DFT results

With LAK, we obtain for rhombohedral YAgSe2 (R-3m) (with the lattice vectors of ScAgSe2) a conduction-band effective mass of 0.70 m_e.

With r2SCAN0, we obtain for triclinic C14H10Br4FeS9 (P-1) (P = 4 GPa) a net magnetization of 0.1 μB per atom.

Calculations on rhombohedral Li4Zn3 (R-3m) (initial symmetry C2/m) with rMS-RPBEl (remark: doubtful: it includes the strain energy of another functional's geometry) yield an E − E(I4/mmm) of -54.77 meV/atom.

Calculations on Nb2GaC (R-3m) with HSE12s yield an incompressibility of 179 GPa.

With HSE06, we obtain for tetragonal CaAg6Ga2 (P4/mmm) a calculated band gap of 0.0 eV.

With optB86b-vdW, we obtain for Ti2Co3Si (P63/mmc) an average DOS within approximately ±0.4 eV of the Fermi level of 1.086 states/eV per atom.

With LDA, we obtain for tetragonal V3As2 (P4/m) an average DOS within approximately ±0.4 eV of the Fermi level of 0.950 states/eV per atom, a spin polarisation in the vicinity of the Fermi level of 9.02 % and a highest spin magnetic moment among all atomic sites of 1.127 μ_B.

Calculations on rhombohedral Li3NbS3Se (R3m) with r2SCAN yield a heat of formation of -1.3 eV per atom.

With PBEsol, we obtain for monoclinic PtC2O4 (P2_1/c) a heat of formation of -0.8 eV per atom.

With PBEsol, we obtain for tetragonal RhCo4Ga5 (P4/mmm) (+0.5% uniaxial deformation along [001]) a mean lateral strain ε_lat of -0.198 %.

Calculations on monoclinic TiV3O8 (Pm) with r2SCAN yield a highest spin magnetic moment among all atomic sites of 1.082 μ_B.

With PBEsol, we obtain for rhombohedral K3AuS2 (R32) a lowest zone-centre optic mode frequency (negative when imaginary) of -28.53 cm^-1, an average electronic part of the relative permittivity of 3.085 and a directionally averaged long-wavelength refractive index of 1.756.

With PBEsol, we obtain for rock-salt indium(III) phosphide a C44 of 27.78 GPa, a Voigt-Reuss-Hill Poisson ratio ν_VRH of 0.301, a polycrystalline longitudinal elastic wave velocity v_l of 4.820 km s⁻¹, a transverse sound velocity v_t of the polycrystalline aggregate of 2.572 km s⁻¹ and a θ_D from the mean sound velocity of 313.7 K. Experiment gives InP (F-43m) a Poisson's ratio of 0.292 (isotropic average of measured elastic constants), a longitudinal speed of sound of 4.99 km/s, a transverse speed of sound of 3.08 km/s and a Debye temperature of 321 K.

With PET-OMat-S (machine-learned potential), we obtain for tetragonal LaCoAl6 (P4/mmm) (remark: without LO-TO splitting) a highest phonon wavenumber at q = 0 (without LO–TO splitting) of 411 cm^-1.

With r2SCAN, we obtain for tetragonal GeTe3 (P4/mmm) a heat of formation of 0.1 eV per atom.

Calculations on orthorhombic MgMn2Hg2Te5 (Imm2) with PET-OMat-S (machine-learned potential) yield a G_Hill of 12.10 GPa, a VRH Young's modulus of 32.61 GPa, a Voigt-Reuss-Hill Poisson ratio ν_VRH of 0.348, a polycrystalline longitudinal elastic wave velocity v_l of 3.019 km s⁻¹, a transverse sound velocity v_t of the polycrystalline aggregate of 1.457 km s⁻¹ and a θ_D from the mean sound velocity of 150.2 K.